Relaxed structures from a DFT study of Au on Ba's site in BaTiO3 (R3m)

They can include metastable forms and reference structures, such as a clean host or a free molecule. Learned potentials proposed many of the starting structures, and made any amorphous part.

A periodic cell (AuBa25O78Ti26, atomic moments summing to 0.9 μB), relaxed in r2SCAN:
130
Lattice="-2.8399 11.4772 -4.6628 -8.5196 -1.6396 -9.3255 -5.6797 6.5584 9.3255" pbc="T T T"
O -9.868 4.119 -11.53
O -9.907 9.01 -11.479
Ti -11.315 9.827 -10.623
Ba -8.482 8.186 -9.257
O -8.486 3.26 -9.215
O -9.92 5.742 -9.195
O -11.326 8.153 -9.192
O -12.771 10.664 -9.201
O -9.871 10.674 -9.198
O -7.078 10.655 -9.197
O -14.161 13.076 -9.19
Ti -8.481 1.534 -8.242
Ti -11.309 6.554 -8.209
Ti -8.463 11.464 -8.211
Ba -8.483 4.893 -6.958
Ba -11.306 9.822 -6.975
O -8.481 -0.002 -6.868
O -9.937 2.459 -6.862
O -7.03 2.468 -6.857
O -11.322 4.878 -6.851
O -5.639 4.884 -6.858
O -12.766 7.383 -6.859
O -9.873 7.38 -6.854
O -7.077 7.377 -6.857
O -8.476 9.802 -6.865
Ba -5.618 9.829 -6.935
O -12.709 12.295 -6.852
O -9.919 12.299 -6.857
Ti -11.31 3.254 -5.883
Ti -5.646 3.258 -5.884
Ti -8.45 8.197 -5.863
Ti -11.288 13.092 -5.87
Ba -8.469 1.622 -4.63
Ba -11.301 6.543 -4.627
Ba -5.645 6.545 -4.611
Ba -14.153 11.449 -4.616
Ba -8.456 11.462 -4.627
O -5.657 11.463 -4.565
O -5.633 1.61 -4.529
O -9.867 4.099 -4.523
O -7.075 4.098 -4.523
O -4.184 4.109 -4.528
O -8.476 6.518 -4.519
O -12.713 9.019 -4.531
O -9.922 9.026 -4.529
O -7.034 9.028 -4.539
O -4.264 8.98 -4.533
O -11.318 11.445 -4.529
O -15.595 13.943 -4.483
O -9.887 13.931 -4.525
O -12.788 13.951 -4.511
Ti -11.305 9.829 -3.55
Ti -5.552 9.872 -3.575
Ti -2.796 4.845 -3.509
Ti -8.456 4.902 -3.542
Ti -14.101 14.695 -3.417
Ba -11.25 3.225 -2.325
Ba -5.614 3.254 -2.281
Ba -14.152 8.161 -2.281
Ba -8.437 8.207 -2.307
Ba -2.8 8.197 -2.288
Ba -11.301 13.093 -2.277
Ba -5.617 13.095 -2.32
O -4.187 0.827 -2.202
O -8.474 3.238 -2.188
O -2.791 3.275 -2.221
O -9.942 5.742 -2.185
O -7.04 5.737 -2.194
O -4.238 5.742 -2.201
O -12.768 5.775 -2.182
O -11.31 8.163 -2.204
O -5.635 8.153 -2.188
O -4.227 10.645 -2.202
O -12.765 10.665 -2.199
O -9.876 10.659 -2.198
O -7.086 10.681 -2.193
O -14.155 13.108 -2.211
O -8.482 13.087 -2.189
O -12.739 15.564 -2.208
Ti -2.724 1.569 -1.199
Ti -5.624 6.549 -1.215
Ti -11.254 6.605 -1.168
Ti -14.16 11.407 -1.177
Ti -8.465 11.469 -1.217
Au -13.438 4.496 -0.494
Ba -8.461 4.902 0.044
Ba -2.798 4.901 0.039
Ba -11.32 9.841 0.047
Ba -5.629 9.824 0.029
Ba -8.472 14.737 0.05
O -4.255 2.471 0.145
O -1.379 2.491 0.097
O -5.646 4.878 0.139
O -12.74 7.433 0.12
O -9.894 7.371 0.111
O -7.094 7.38 0.141
O -4.2 7.374 0.14
O -8.481 9.79 0.136
O -12.716 12.303 0.132
O -9.926 12.302 0.143
O -7.041 12.298 0.142
O -11.323 14.721 0.137
O -11.344 4.92 0.177
Ti -5.624 3.258 1.121
Ti -8.459 8.197 1.13
Ti -11.323 13.101 1.121
Ti -5.624 13.09 1.108
Ba -11.337 6.542 2.368
Ba -5.628 6.541 2.364
Ba -8.48 11.454 2.375
O -7.102 4.1 2.475
O -4.208 4.1 2.474
O -8.492 6.511 2.46
O -9.921 9.015 2.457
O -7.044 9.012 2.456
O -5.641 11.439 2.464
O -9.873 13.937 2.466
O -7.094 13.96 2.481
O -8.539 16.396 2.492
Ti -5.63 9.824 3.449
Ti -8.459 4.916 3.468
Ti -8.498 14.652 3.511
Ba -8.489 8.184 4.703
O -7.046 5.733 4.776
O -4.252 5.742 4.822
O -5.639 8.161 4.781
O -7.079 10.663 4.793
O -8.477 13.105 4.777
Ti -5.65 6.555 5.769
O -7.105 7.4 7.064

A periodic cell (AuBa25O78Ti26, charge +2, atomic moments summing to 0.9 μB), relaxed in r2SCAN:
130
Lattice="-2.8399 11.4772 -4.6628 -8.5196 -1.6396 -9.3255 -5.6797 6.5584 9.3255" pbc="T T T"
O -9.931 4.112 -11.559
O -9.906 9.003 -11.532
Ti -11.331 9.822 -10.658
Ba -8.513 8.189 -9.304
O -8.552 3.165 -9.215
O -9.952 5.732 -9.206
O -11.34 8.158 -9.215
O -12.815 10.687 -9.217
O -9.899 10.669 -9.223
O -7.094 10.672 -9.222
O -14.202 13.1 -9.227
Ti -8.352 1.612 -8.178
Ti -11.347 6.565 -8.24
Ti -8.562 11.475 -8.23
Ba -8.52 4.907 -6.989
Ba -5.722 9.812 -6.981
Ba -11.357 9.85 -6.999
O -8.485 -0.01 -6.862
O -9.991 2.424 -6.933
O -7.095 2.469 -6.884
O -11.368 4.878 -6.869
O -5.673 4.89 -6.877
O -12.815 7.411 -6.901
O -9.926 7.388 -6.876
O -7.136 7.391 -6.882
O -8.529 9.811 -6.884
O -12.779 12.324 -6.89
O -9.98 12.319 -6.898
Ti -11.336 3.241 -5.917
Ti -5.651 3.292 -5.888
Ti -8.536 8.189 -5.899
Ti -11.413 13.136 -5.895
Ba -5.715 6.529 -4.654
Ba -11.341 6.569 -4.655
O -5.271 11.409 -4.709
Ba -8.521 1.636 -4.639
O -5.675 1.613 -4.552
O -9.92 4.102 -4.572
O -4.244 4.113 -4.558
O -12.764 9.035 -4.579
O -7.03 9.102 -4.553
O -11.353 11.446 -4.561
Ba -14.19 11.495 -4.648
Ba -8.559 11.464 -4.644
O -12.783 13.942 -4.563
O -9.86 13.953 -4.559
O -7.143 4.111 -4.548
O -8.527 6.542 -4.543
O -4.283 8.884 -4.478
O -9.965 9.028 -4.547
O -15.578 13.909 -4.535
Ti -8.551 4.898 -3.579
Ti -2.827 4.912 -3.559
Ti -11.37 9.845 -3.576
Ti -14.276 14.801 -3.592
Ti -5.586 9.713 -3.51
Ba -5.61 13.082 -2.353
Ba -11.413 3.309 -2.266
Ba -5.74 3.294 -2.317
Ba -14.187 8.242 -2.322
Ba -8.515 8.205 -2.329
Ba -2.806 8.202 -2.292
O -7.091 10.731 -2.274
Ba -11.377 13.117 -2.328
O -4.267 0.839 -2.195
O -8.542 3.271 -2.225
O -2.863 3.297 -2.211
O -10.071 5.733 -2.239
O -7.087 5.771 -2.205
O -4.298 5.771 -2.239
O -11.406 8.125 -2.229
O -5.689 8.205 -2.222
O -4.23 10.642 -2.202
O -12.799 10.662 -2.228
O -9.898 10.672 -2.229
O -14.19 13.065 -2.202
O -8.504 13.11 -2.237
O -12.726 15.591 -2.207
O -13.05 5.735 -1.916
Ti -8.481 11.497 -1.268
Ti -3.005 1.735 -1.208
Ti -5.671 6.527 -1.227
Ti -14.197 11.489 -1.243
Ti -11.299 6.614 -1.103
O -1.14 2.145 -0.045
Ba -8.528 4.911 0.017
Ba -2.831 4.951 0.034
Ba -11.323 9.877 0.002
Ba -5.654 9.852 0.011
Ba -8.515 14.735 0.024
O -4.153 2.413 0.104
O -11.311 4.895 0.126
O -5.644 4.886 0.089
O -9.915 7.373 0.071
O -7.115 7.393 0.12
O -4.228 7.384 0.104
O -8.496 9.803 0.093
O -12.754 12.292 0.114
O -9.955 12.327 0.118
O -7.078 12.32 0.099
O -11.352 14.724 0.095
O -12.66 7.462 0.178
Ti -8.454 8.233 1.104
Ti -11.359 13.122 1.083
Ti -5.659 13.129 1.065
Ti -5.759 3.327 1.181
Ba -5.66 6.565 2.331
Ba -8.512 11.502 2.333
O -7.075 4.093 2.394
O -4.242 4.109 2.445
Ba -11.34 6.537 2.364
O -8.504 6.523 2.44
O -9.974 9.036 2.43
O -7.095 9.031 2.423
O -5.704 11.471 2.445
O -9.911 14.017 2.445
O -7.185 14.066 2.441
O -8.657 16.63 2.752
Ti -8.569 4.938 3.45
Ti -5.655 9.864 3.413
Ti -8.545 14.707 3.553
Ba -8.55 8.213 4.635
O -5.646 8.178 4.743
O -8.514 13.103 4.743
O -7.048 5.712 4.751
O -7.143 10.67 4.776
O -4.28 5.751 4.86
Ti -5.702 6.579 5.68
O -7.231 7.461 6.867
Au -6.149 6.832 8.615

A periodic cell (AuBa25O78Ti26, charge +3), relaxed in r2SCAN:
130
Lattice="-2.8399 11.4772 -4.6628 -8.5196 -1.6396 -9.3255 -5.6797 6.5584 9.3255" pbc="T T T"
O -11.372 9.204 -12.507
O -10.1 9.117 -11.755
O -9.902 4.119 -11.55
Ti -11.301 10.098 -10.343
O -11.39 8.176 -9.358
Ba -8.5 8.198 -9.297
O -12.802 10.571 -9.332
O -9.943 10.643 -9.283
O -8.462 3.137 -9.217
O -9.969 5.746 -9.215
O -7.128 10.668 -9.21
O -14.182 13.073 -9.235
Ti -11.363 6.59 -8.278
Ti -8.623 1.603 -8.154
Ti -8.384 11.567 -8.131
Ba -8.524 4.905 -7.003
Ba -11.362 9.863 -6.968
Ba -5.647 9.851 -6.967
O -9.963 2.479 -6.922
O -7.046 2.452 -6.94
O -11.381 4.887 -6.873
O -5.667 4.906 -6.888
O -12.811 7.412 -6.906
O -9.949 7.402 -6.932
O -7.132 7.39 -6.912
O -8.543 9.803 -6.901
O -12.739 12.297 -6.926
O -9.953 12.306 -6.914
O -8.568 0.124 -6.757
Ti -11.377 3.302 -5.903
Ti -5.687 3.267 -5.926
Ti -8.55 8.187 -5.947
Ti -11.339 13.138 -5.922
Ba -5.685 6.515 -4.67
Ba -11.35 6.563 -4.661
Ba -14.181 11.457 -4.654
Ba -8.533 11.498 -4.654
O -5.672 1.618 -4.564
Ba -8.515 1.726 -4.599
O -9.915 4.121 -4.564
O -7.123 4.112 -4.571
O -4.215 4.126 -4.554
O -8.523 6.531 -4.588
O -12.769 9.004 -4.567
O -9.976 9 -4.551
O -7.129 9.008 -4.595
O -11.343 11.411 -4.562
O -12.727 13.881 -4.571
O -9.902 13.945 -4.569
O -4.343 8.915 -4.521
O -5.687 11.419 -4.544
O -15.491 13.853 -4.547
Ti -5.796 9.762 -3.664
Ti -14.099 14.714 -3.65
Ti -8.512 4.944 -3.598
Ti -11.349 9.84 -3.577
Ti -2.823 4.862 -3.546
O -4.284 0.814 -2.254
Ba -11.354 3.291 -2.317
Ba -5.656 3.307 -2.314
O -9.968 5.773 -2.258
Ba -14.181 8.204 -2.286
Ba -8.507 8.208 -2.309
Ba -2.803 8.188 -2.334
Ba -11.325 13.104 -2.321
Ba -5.715 13.136 -2.314
O -8.508 3.265 -2.221
O -2.854 3.284 -2.22
O -7.054 5.808 -2.245
O -4.277 5.802 -2.239
O -11.408 8.138 -2.174
O -5.637 8.274 -2.204
O -9.875 10.649 -2.229
O -12.786 10.674 -2.229
O -7.027 10.675 -2.22
O -14.178 13.101 -2.202
O -8.512 13.077 -2.211
O -12.809 15.576 -2.206
O -12.874 5.725 -2.144
Ti -5.65 6.591 -1.252
Ti -14.181 11.493 -1.266
Ti -2.731 1.648 -1.16
Ti -8.501 11.48 -1.232
Ti -11.195 6.599 -1.144
Au -13.726 5.088 -0.446
Ba -8.453 4.925 0.007
Ba -2.845 4.945 0.004
Ba -11.343 9.865 0.02
Ba -8.549 14.748 0.003
O -4.301 2.473 0.113
O -1.493 2.485 0.104
O -11.17 4.83 0.063
O -5.66 4.907 0.093
O -9.988 7.389 0.086
O -7.15 7.402 0.112
O -4.246 7.405 0.106
O -8.519 9.804 0.112
Ba -5.702 9.845 0.07
O -12.759 12.295 0.106
O -9.96 12.304 0.106
O -7.077 12.312 0.117
O -11.369 14.717 0.103
O -12.974 6.978 0.152
Ti -5.668 3.289 1.073
Ti -11.382 13.109 1.075
Ti -8.445 8.252 1.162
Ti -5.788 13.21 1.169
Ba -11.335 6.569 2.349
Ba -5.683 6.554 2.338
O -7.149 4.114 2.438
O -8.531 6.524 2.448
O -9.959 9.037 2.431
O -7.101 9.02 2.413
O -5.686 11.445 2.448
Ba -8.532 11.507 2.362
O -7.089 13.998 2.377
O -9.838 14.057 2.436
O -4.235 4.114 2.452
O -8.517 16.626 2.856
Ti -8.543 4.906 3.419
Ti -5.635 9.872 3.444
Ti -8.565 14.753 3.611
Ba -8.506 8.212 4.678
O -8.494 13.119 4.743
O -7.068 5.715 4.82
O -4.3 5.724 4.832
O -5.665 8.152 4.768
O -7.117 10.662 4.775
Ti -5.706 6.582 5.744
O -7.196 7.459 7.038

A periodic cell (AuBa11O36Ti12, charge +3), relaxed in r2SCAN with forces of up to 0.21 eV/Å left:
60
Lattice="-5.6797 6.5584 -4.6628 2.8399 8.198 4.6628 5.6797 6.5584 -4.6628" pbc="T T T"
Au 0.39 12.828 -8.761
Ba -0.063 9.846 -6.959
O 1.372 12.374 -7.032
O 0.005 14.854 -6.851
Ti 0.065 13.279 -5.808
Ti 2.652 8.237 -5.603
O 2.681 6.617 -4.678
O 4.229 9.001 -4.657
O -0.058 11.473 -4.662
Ba 2.832 11.508 -4.657
Ba -0.07 6.564 -4.637
O -1.421 9.035 -4.551
O 1.388 9.057 -4.635
O 1.371 13.913 -4.645
O 4.192 13.968 -4.589
O 2.796 16.38 -4.64
Ti 5.665 9.778 -3.648
Ti -0.173 9.955 -3.515
Ti 2.955 14.726 -3.452
O 4.46 5.883 -2.716
Ba -2.858 8.21 -2.363
Ba 0.029 3.318 -2.323
O 2.867 3.394 -2.273
O -1.418 5.775 -2.299
Ba 2.828 8.195 -2.349
O -4.165 10.742 -2.303
O -1.426 10.738 -2.314
O 1.436 10.714 -2.284
O 4.193 10.697 -2.263
Ba 0 13.146 -2.289
Ba 5.697 13.082 -2.312
O 2.824 13.167 -2.293
O 4.314 15.601 -2.339
O 1.426 5.801 -2.233
O -0.006 8.18 -2.235
O 1.369 15.619 -2.202
Ti -0.041 6.54 -1.288
Ti 2.83 11.456 -1.275
Ti -0.094 16.39 -1.289
Ti -2.917 11.355 -1.053
Ba -0.007 9.788 -0.053
O 1.374 2.54 0.017
Ba 2.764 4.921 -0.008
O 4.216 7.339 -0.009
Ba 5.696 9.89 -0.027
O 7.057 12.228 0.009
O 1.388 12.368 0.046
O -0.433 14.74 -0.046
O -0.051 4.904 0.066
O 2.777 9.865 0.097
O -1.358 12.124 0.092
O 4.282 12.35 0.062
O 1.468 7.472 0.251
Ti 2.981 8.233 1.011
Ti 0.002 12.879 1.13
Ti 5.686 13.097 1.058
O 4.338 9.166 2.197
O 0.068 11.428 2.355
O 2.871 6.834 2.592
O 2.289 7.955 3.363

A periodic cell (AuBa11O36Ti12, charge +3), relaxed in r2SCAN with forces of up to 0.27 eV/Å left:
60
Lattice="-5.6797 6.5584 -4.6628 2.8399 8.198 4.6628 5.6797 6.5584 -4.6628" pbc="T T T"
O 1.344 12.339 -7.164
Ba 0.005 9.846 -6.967
O 2.942 9.818 -6.889
O -2.763 9.926 -6.941
O 0.065 14.779 -6.806
Ti -0.149 13.208 -5.889
Ti 2.715 8.123 -5.766
Ba 0.004 6.545 -4.652
Ba 0.025 16.426 -4.679
O 2.733 6.531 -4.625
O 4.604 8.591 -4.568
O -1.341 8.987 -4.57
O 1.537 9.024 -4.618
O -4.09 9.092 -4.595
O 0.06 11.438 -4.639
Ba 2.857 11.483 -4.643
O -1.386 13.923 -4.565
O 1.486 13.908 -4.57
O 4.258 13.939 -4.576
O 2.832 16.384 -4.617
O 1.422 18.842 -4.58
O -4.197 6.38 -3.861
Ti 5.853 9.775 -3.572
Ti 2.829 14.682 -3.563
Ti -0.07 9.92 -3.523
Ba 2.839 8.201 -2.35
Ba 0.044 3.292 -2.332
O -1.47 5.796 -2.33
O 4.244 5.816 -2.25
Ba -2.825 8.218 -2.298
O 4.213 10.634 -2.293
O -4.174 10.725 -2.282
O -1.403 10.719 -2.321
O 1.453 10.694 -2.26
Ba 0.009 13.147 -2.293
O 2.882 13.109 -2.263
Ba 5.716 13.072 -2.341
O 4.353 15.617 -2.271
O -1.256 15.696 -2.307
O 1.356 5.754 -2.237
O 0.024 8.171 -2.24
O 1.438 15.59 -2.185
O -2.705 13.339 -1.886
Ti -0.045 6.546 -1.317
Ti 2.893 11.463 -1.283
Ti 0.032 16.598 -1.337
Ti -2.811 11.44 -1.069
Ba 2.842 4.968 0.004
Ba 0.029 9.749 -0.019
O -0.05 4.769 0.07
O 2.828 9.813 0.101
O -1.323 12.053 0.119
O 4.31 12.295 0.075
O 1.375 12.411 0.057
O 1.521 7.368 0.174
Ti 5.736 13.138 1.033
Ti 2.88 8.239 1.073
Ti 0 12.825 1.186
O 1.532 8.933 2.524
Au 2.648 8.388 4.105

A periodic cell (AuBa11O36Ti12, charge -1), relaxed in r2SCAN with forces of up to 0.11 eV/Å left:
60
Lattice="-5.6797 6.5584 -4.6628 2.8399 8.198 4.6628 5.6797 6.5584 -4.6628" pbc="T T T"
O -2.837 9.791 -6.892
O 2.829 9.796 -6.891
O -1.423 12.287 -6.878
O 1.415 12.286 -6.881
O -0.002 14.748 -6.887
O 1.45 17.218 -6.89
Ti -0.001 13.1 -5.971
Ba -2.847 11.46 -4.655
Ba -0.007 16.384 -4.657
O -2.819 6.53 -4.575
O 2.805 6.529 -4.57
O -4.266 9.046 -4.584
O -1.396 9.02 -4.559
O 1.391 9.025 -4.561
O 4.265 9.044 -4.579
O -0.005 11.443 -4.575
Ba 2.843 11.462 -4.649
O 1.446 13.941 -4.573
O 4.231 13.942 -4.561
O 2.837 16.359 -4.556
O 1.388 18.837 -4.585
Ti -0.004 9.828 -3.573
Ti 5.681 9.766 -3.589
Ti 2.827 14.741 -3.568
Ba -2.856 8.185 -2.337
Ba 2.847 8.179 -2.339
O -2.839 13.083 -2.259
Ba -0.018 13.106 -2.33
Ba 5.688 13.1 -2.322
O -1.396 15.578 -2.262
Ba 2.833 18.028 -2.335
O 1.392 5.749 -2.234
O -1.401 5.751 -2.227
O -0.003 8.165 -2.23
O -1.449 10.667 -2.234
O 1.438 10.665 -2.23
O 4.222 10.659 -2.232
O 2.835 13.083 -2.23
O 1.386 15.574 -2.234
O 4.283 15.578 -2.226
Ti -0.006 6.536 -1.238
Ti -2.849 11.494 -1.232
Ti 2.839 11.46 -1.229
Ti -0.035 16.368 -1.234
Ti 5.701 16.372 -1.239
Ba -0.006 9.824 0.007
Ba 2.831 14.74 0.002
O -0.001 4.878 0.101
O 1.442 7.384 0.097
O 4.226 7.391 0.085
O 2.83 9.809 0.097
O -1.392 12.271 0.081
O 1.382 12.309 0.102
O 4.289 12.303 0.102
Ti 2.838 8.176 1.097
Ti -0.058 13.129 1.066
Ti 5.724 13.132 1.069
Ba 2.831 11.46 2.337
O 1.388 9.022 2.404
Au 2.821 8.209 4.43

A periodic cell (AuBa25O78Ti26, charge -1), relaxed in r2SCAN:
130
Lattice="-2.8399 11.4772 -4.6628 -8.5196 -1.6396 -9.3255 -5.6797 6.5584 9.3255" pbc="T T T"
O -9.918 4.107 -11.563
O -9.94 9.018 -11.559
Ti -11.359 9.834 -10.659
Ba -8.516 8.197 -9.33
O -8.519 3.239 -9.23
O -9.961 5.746 -9.234
O -11.356 8.168 -9.247
O -12.81 10.676 -9.243
O -9.906 10.676 -9.243
O -7.117 10.675 -9.234
O -14.205 13.096 -9.234
Ti -8.518 1.573 -8.274
Ti -11.355 6.562 -8.258
Ti -8.517 11.475 -8.252
Ba -8.519 4.903 -7.003
Ba -11.355 9.841 -7.013
Ba -5.661 9.85 -6.992
O -8.518 -0.001 -6.897
O -9.971 2.464 -6.899
O -7.067 2.467 -6.899
O -11.358 4.891 -6.904
O -5.68 4.895 -6.9
O -12.798 7.395 -6.906
O -9.908 7.396 -6.904
O -7.118 7.393 -6.901
O -8.516 9.815 -6.906
O -12.757 12.314 -6.904
O -9.966 12.314 -6.901
Ti -11.358 3.27 -5.918
Ti -5.682 3.271 -5.918
Ti -8.505 8.203 -5.913
Ti -11.367 13.121 -5.91
Ba -8.52 1.634 -4.664
Ba -11.353 6.556 -4.668
Ba -5.675 6.561 -4.666
Ba -14.2 11.482 -4.664
Ba -8.518 11.477 -4.668
O -5.675 1.618 -4.572
O -9.913 4.112 -4.571
O -7.123 4.111 -4.567
O -4.232 4.113 -4.567
O -8.515 6.534 -4.571
O -12.754 9.031 -4.573
O -9.96 9.032 -4.572
O -7.066 9.038 -4.571
O -4.287 9.008 -4.589
O -11.362 11.451 -4.571
O -5.703 11.458 -4.589
O -15.592 13.929 -4.588
O -12.814 13.956 -4.571
O -9.921 13.952 -4.57
Ti -8.521 4.918 -3.581
Ti -2.833 4.917 -3.58
Ti -11.36 9.83 -3.582
Ti -5.626 9.868 -3.612
Ti -14.254 14.787 -3.611
Ba -2.836 8.214 -2.356
Ba -5.662 13.105 -2.353
Ba -11.377 3.289 -2.327
Ba -5.669 3.271 -2.328
O -12.754 5.756 -2.266
Ba -14.198 8.18 -2.324
Ba -8.514 8.199 -2.335
Ba -11.375 13.122 -2.339
O -4.228 0.835 -2.239
O -2.834 3.248 -2.239
O -8.521 3.256 -2.24
O -4.278 5.749 -2.235
O -9.965 5.753 -2.241
O -7.074 5.751 -2.239
O -11.359 8.17 -2.244
O -5.67 8.166 -2.238
O -12.801 10.666 -2.24
O -9.919 10.671 -2.24
O -7.124 10.682 -2.238
O -4.258 10.658 -2.235
O -14.207 13.082 -2.235
O -8.524 13.095 -2.238
O -12.756 15.602 -2.239
Ti -5.674 6.561 -1.256
Ti -14.201 11.47 -1.252
Ti -8.516 11.474 -1.257
Ti -2.804 1.617 -1.247
Ti -11.393 6.538 -1.248
Ba -8.523 4.919 -0.005
Ba -2.833 4.912 -0.002
Ba -11.364 9.836 -0.004
Ba -5.678 9.839 -0.006
Ba -8.521 14.758 0
O -4.286 2.474 0.098
O -1.413 2.486 0.076
O -11.336 4.902 0.073
O -5.679 4.893 0.095
O -12.782 7.406 0.073
O -9.913 7.397 0.095
O -7.12 7.395 0.093
O -4.233 7.39 0.091
O -8.518 9.818 0.093
O -12.754 12.311 0.096
O -9.965 12.312 0.095
O -7.081 12.315 0.092
O -11.36 14.734 0.091
Ti -5.677 3.276 1.08
Ti -8.524 8.197 1.076
Ti -11.354 13.119 1.083
Ti -5.68 13.116 1.073
Ba -11.375 6.547 2.308
Ba -5.677 6.557 2.332
Ba -8.518 11.49 2.336
O -7.125 4.114 2.423
O -4.24 4.109 2.425
O -8.519 6.54 2.421
O -9.958 9.031 2.425
O -7.072 9.036 2.423
O -5.677 11.454 2.423
O -9.913 13.959 2.423
O -7.126 13.958 2.425
O -8.519 16.376 2.401
Ti -8.525 4.92 3.405
Ti -5.676 9.836 3.412
Ti -8.517 14.799 3.419
Ba -8.517 8.199 4.663
O -5.676 8.176 4.748
O -7.072 5.757 4.752
O -4.285 5.755 4.753
O -7.116 10.67 4.756
O -8.518 13.088 4.761
Ti -5.676 6.557 5.755
O -7.12 7.392 7.062
Au -5.691 6.569 9.152

A periodic cell (AuBa11O36Ti12, charge -1), relaxed in r2SCAN with forces of up to 0.18 eV/Å left:
60
Lattice="-5.6797 6.5584 -4.6628 2.8399 8.198 4.6628 5.6797 6.5584 -4.6628" pbc="T T T"
Ba 0.01 9.839 -6.989
O -2.824 9.797 -6.888
O 2.846 9.807 -6.897
O -1.417 12.298 -6.885
O 1.416 12.301 -6.888
O 0.007 14.761 -6.886
O 1.465 17.226 -6.891
Ti -0.002 13.109 -5.975
Ba -2.833 11.467 -4.665
Ba 2.854 11.476 -4.656
O -2.815 6.534 -4.57
O 2.813 6.542 -4.572
O -4.264 9.042 -4.58
O -1.396 9.023 -4.558
O 1.397 9.035 -4.557
O 4.263 9.049 -4.579
O 0.004 11.451 -4.567
O -1.438 13.957 -4.581
O 1.453 13.955 -4.572
O 4.245 13.951 -4.561
Ba 0.005 16.401 -4.644
O 2.849 16.374 -4.559
O 1.402 18.854 -4.583
Ti 0.008 9.834 -3.575
Ti 5.676 9.761 -3.601
Ti 2.842 14.745 -3.57
Ba 0.012 3.271 -2.325
Ba -2.836 8.187 -2.33
Ba 2.856 8.19 -2.333
O -2.827 13.089 -2.263
Ba 0.004 13.119 -2.327
Ba 5.699 13.106 -2.32
O -1.384 15.584 -2.262
O -1.393 5.753 -2.232
O 1.403 5.759 -2.233
O 0.008 8.169 -2.228
O -1.438 10.675 -2.237
O 1.45 10.674 -2.234
O 4.236 10.667 -2.229
O 2.848 13.091 -2.232
O 1.406 15.583 -2.235
O 4.299 15.584 -2.231
Ti 0.008 6.538 -1.239
Ti -2.836 11.485 -1.234
Ti 2.852 11.467 -1.231
Ti -0.01 16.38 -1.236
Ti 5.73 16.361 -1.239
Au -2.676 14.662 -0.174
Ba 0.01 9.832 0.003
Ba 2.843 14.748 0.004
O 0.011 4.885 0.103
O 1.452 7.387 0.099
O 2.846 9.816 0.099
O -1.38 12.284 0.084
O 1.399 12.314 0.098
O 4.302 12.315 0.098
Ti 2.855 8.181 1.101
Ti -0.025 13.117 1.083
Ti 5.739 13.144 1.064
O 1.401 9.029 2.404

A periodic cell (AuBa25O78Ti26, charge -1), relaxed in r2SCAN with forces of up to 0.10 eV/Å left:
130
Lattice="-2.8399 11.4772 -4.6628 -8.5196 -1.6396 -9.3255 -5.6797 6.5584 9.3255" pbc="T T T"
O -9.914 4.106 -11.563
O -9.942 9.017 -11.56
Ti -11.36 9.831 -10.655
Ba -8.517 8.193 -9.327
O -8.517 3.238 -9.234
O -9.959 5.743 -9.232
O -11.357 8.161 -9.244
O -12.808 10.673 -9.241
O -9.904 10.673 -9.241
O -7.115 10.67 -9.234
O -14.201 13.092 -9.23
Ti -8.517 1.57 -8.273
Ti -11.356 6.555 -8.256
Ti -8.512 11.472 -8.252
Ba -8.516 4.899 -7.001
Ba -11.354 9.834 -7.011
Ba -5.659 9.843 -6.992
O -8.519 -0.004 -6.896
O -9.971 2.463 -6.897
O -7.059 2.467 -6.896
O -11.358 4.886 -6.899
O -5.677 4.893 -6.898
O -12.797 7.391 -6.904
O -9.91 7.39 -6.904
O -7.118 7.39 -6.9
O -8.515 9.811 -6.905
O -12.752 12.309 -6.904
O -9.962 12.31 -6.901
Ti -11.356 3.267 -5.915
Ti -5.677 3.269 -5.916
Ti -8.506 8.197 -5.915
Ti -11.36 13.118 -5.911
Ba -8.515 1.637 -4.665
Ba -11.352 6.555 -4.669
Ba -5.676 6.557 -4.662
Ba -14.193 11.478 -4.665
Ba -8.518 11.473 -4.666
O -5.671 1.616 -4.569
O -9.911 4.111 -4.569
O -7.117 4.107 -4.567
O -4.227 4.112 -4.565
O -8.515 6.53 -4.57
O -12.752 9.027 -4.572
O -9.959 9.028 -4.571
O -7.068 9.034 -4.573
O -4.287 9.009 -4.587
O -11.361 11.449 -4.57
O -5.705 11.458 -4.589
O -15.59 13.926 -4.588
O -9.922 13.948 -4.569
O -12.811 13.954 -4.57
Ti -8.513 4.914 -3.582
Ti -2.832 4.914 -3.578
Ti -11.358 9.83 -3.584
Ti -5.627 9.866 -3.613
Ti -14.242 14.78 -3.609
Ba -2.837 8.207 -2.351
Ba -5.67 13.106 -2.352
Ba -11.367 3.283 -2.326
Ba -5.662 3.272 -2.327
O -12.749 5.752 -2.268
Ba -14.194 8.177 -2.33
Ba -8.51 8.196 -2.337
Ba -11.371 13.119 -2.339
O -4.226 0.83 -2.239
O -2.829 3.247 -2.239
O -8.517 3.253 -2.237
O -9.961 5.75 -2.241
O -7.073 5.747 -2.238
O -4.277 5.746 -2.234
O -11.359 8.169 -2.242
O -5.67 8.159 -2.233
O -12.801 10.665 -2.239
O -9.919 10.667 -2.238
O -7.128 10.679 -2.235
O -4.261 10.656 -2.232
O -14.206 13.083 -2.238
O -8.527 13.09 -2.236
O -12.759 15.598 -2.239
Ti -11.385 6.538 -1.251
Ti -5.673 6.555 -1.253
Ti -14.201 11.468 -1.252
Ti -8.518 11.472 -1.254
Ti -2.795 1.611 -1.246
Au -14.129 4.883 -0.156
Ba -8.518 4.915 -0.005
Ba -2.836 4.913 -0.002
Ba -11.362 9.835 -0.001
Ba -5.68 9.833 0
Ba -8.52 14.751 -0.003
O -4.292 2.473 0.102
O -1.413 2.487 0.076
O -11.334 4.9 0.073
O -5.681 4.889 0.101
O -12.783 7.403 0.072
O -9.911 7.395 0.095
O -7.122 7.39 0.095
O -4.236 7.386 0.095
O -8.519 9.814 0.094
O -12.755 12.308 0.096
O -9.967 12.311 0.099
O -7.08 12.309 0.094
O -11.362 14.73 0.092
Ti -5.677 3.273 1.083
Ti -8.522 8.196 1.079
Ti -11.356 13.115 1.083
Ti -5.679 13.112 1.074
Ba -11.369 6.551 2.311
Ba -5.678 6.556 2.336
Ba -8.517 11.486 2.335
O -7.128 4.113 2.427
O -4.241 4.109 2.428
O -8.519 6.536 2.422
O -9.955 9.032 2.424
O -7.071 9.034 2.426
O -5.675 11.452 2.425
O -9.913 13.956 2.425
O -7.125 13.955 2.427
O -8.515 16.373 2.399
Ti -8.524 4.918 3.407
Ti -5.674 9.833 3.413
Ti -8.515 14.791 3.417
Ba -8.516 8.197 4.659
O -5.675 8.174 4.75
O -7.073 5.753 4.754
O -4.282 5.751 4.756
O -7.115 10.67 4.755
O -8.515 13.088 4.762
Ti -5.675 6.555 5.755
O -7.12 7.39 7.061
